Q: What does r2SCAN give for YInWO6 (space group #13)?
A: The calculated minimum direct energy gap is 3.21 eV.

Q: What does HSEsol give for CsTaN2 (space group #122)?
A: The calculated minimum direct energy gap is 3.32 eV, the calculated band gap in the presence of spin-orbit coupling is 3.17 eV, the mass per unit volume is 6.90 g/cm³ and the E_compound − E_competing phases is -184 meV/atom.
Experiment gives CsTaN2 (Fd-3m) a band gap of 2.2 eV (powder, diffuse reflectance).

Task: estimate the HSE06 result for Sr4AuAsS2 (space group I4/mmm).
Answer: calculated minimum direct energy gap 1.98 eV and calculated band gap in the presence of spin-orbit coupling 1.51 eV

Q: What does HSE06 give for BaCuInS3 (space group Cmcm)?
A: The calculated minimum direct energy gap is 1.45 eV and the calculated band gap in the presence of spin-orbit coupling is 1.45 eV.

Task: estimate the HSE06 result for 2H-WS2.
Answer: calculated minimum direct energy gap 2.29 eV
Measurements on it find a smallest direct gap of 1.97 eV (roughly, as the A exciton's energy, at an unstated temperature, by spectroscopic ellipsometry, on exfoliated multilayer flakes).

Task: estimate the HSE06 result for calcite-type GaBO3.
Answer: calculated minimum direct energy gap 6.26 eV

Q: What does HSE06 give for ZnSnF6 (space group #148)?
A: The calculated minimum direct energy gap is 6.36 eV.

Q: What does r2SCAN+rVV10 give for Ag2GeTeO6 (space group R3)?
A: The calculated minimum direct energy gap is 0.81 eV.

Q: What does HSE06 give for Ge3N4 (space group #176)?
A: The calculated minimum direct energy gap is 3.38 eV.

Q: What does HSE06 give for Ga4SbAs3 (space group P3m1)?
A: The calculated minimum direct energy gap is 0.33 eV and the calculated band gap in the presence of spin-orbit coupling is 0.10 eV.
Experiment gives GaAs0.75Sb0.25 (alloy, F-43m) a band gap of 1.08 eV (film, 300 K, photoemission).

Task: estimate the HSE06 result for Mg5Mo6O15 (space group #119).
Answer: calculated minimum direct energy gap 0.62 eV

Task: estimate the HSE06 result for Cs2TaVN4 (space group I-4).
Answer: calculated minimum direct energy gap 2.10 eV and calculated band gap in the presence of spin-orbit coupling 2.06 eV

Q: What does r2SCAN+rVV10 give for TiSiO4 (space group #65)?
A: The calculated minimum direct energy gap is 1.49 eV.

Q: What does HSE06 give for In2SiO5 (space group #15)?
A: The calculated minimum direct energy gap is 3.49 eV and the calculated band gap in the presence of spin-orbit coupling is 3.46 eV.

Task: estimate the HSE06 result for YZn(PO4)(SO4) (space group I-4m2).
Answer: calculated minimum direct energy gap 5.84 eV

Task: estimate the HSE06+D3 result for PtRuP8F24 (space group #38).
Answer: calculated minimum direct energy gap 2.64 eV, calculated band gap in the presence of spin-orbit coupling 2.64 eV, mass per unit volume 2.93 g/cm³ and E_compound − E_competing phases 82 meV/atom

Q: What does HSE06 give for In3SbAsP (space group #8)?
A: The calculated minimum direct energy gap is 0.44 eV and the calculated band gap in the presence of spin-orbit coupling is 0.34 eV.

Q: What does HSE06 give for BPH (space group #164)?
A: The calculated minimum direct energy gap is 4.02 eV.

Q: What does HSE06 give for HfO2 (space group #148)?
A: The calculated minimum direct energy gap is 6.17 eV.
Experimentally, HfO2 (monoclinic, P21/c) has a smallest direct gap of 5.61 eV (powder, 300 K, diffuse reflectance).

Q: What does HSE06 give for ThPo2 (space group #62)?
A: The calculated minimum direct energy gap is 1.50 eV and the calculated band gap in the presence of spin-orbit coupling is 0.94 eV.

Task: estimate the HSE06 result for Zn5In4As4Te5 (space group #36).
Answer: calculated minimum direct energy gap 1.07 eV

Task: estimate the HSE06 result for GaSe2 (space group P-1).
Answer: calculated minimum direct energy gap 1.36 eV

Q: What does HSE06 give for Rb2Si4O9 (space group #157)?
A: The calculated minimum direct energy gap is 5.27 eV.

Task: estimate the HSE06 result for Mg6VMn3Fe5H30 (space group #1).
Answer: calculated minimum direct energy gap 2.36 eV

Q: What does HSE06 give for IrGa (space group #198)?
A: The calculated minimum direct energy gap is 0.37 eV.

Q: What does HSE06 give for Cu2MgZrO4 (space group Pbcm)?
A: The calculated minimum direct energy gap is 3.55 eV and the calculated band gap in the presence of spin-orbit coupling is 3.45 eV.

Q: What does HSE06 give for LiCuGaAlS4 (space group #82)?
A: The calculated minimum direct energy gap is 3.45 eV and the calculated band gap in the presence of spin-orbit coupling is 3.44 eV.

Task: estimate the r2SCAN result for Ba2PbTiO6 (space group #166).
Answer: calculated minimum direct energy gap 1.55 eV

Q: What does HSE06 give for CaWO4 (space group P2/c)?
A: The calculated minimum direct energy gap is 5.15 eV and the calculated band gap in the presence of spin-orbit coupling is 4.95 eV.

Task: estimate the HSE06 result for Ga2Te3 (space group #82).
Answer: calculated minimum direct energy gap 0.51 eV and calculated band gap in the presence of spin-orbit coupling 0.32 eV
Measurements on Ga2Te3 (sphalerite type, F-43m) find a band gap of 1.1 eV.

Q: What does HSE06 give for Cu2SiO3 (space group #71) (no spin)?
A: The calculated minimum direct energy gap is 3.38 eV and the mass per unit volume is 2.24 g/cm³.

Q: What does HSE06 give for ZrCl4 (space group P21212)?
A: The calculated minimum direct energy gap is 4.45 eV.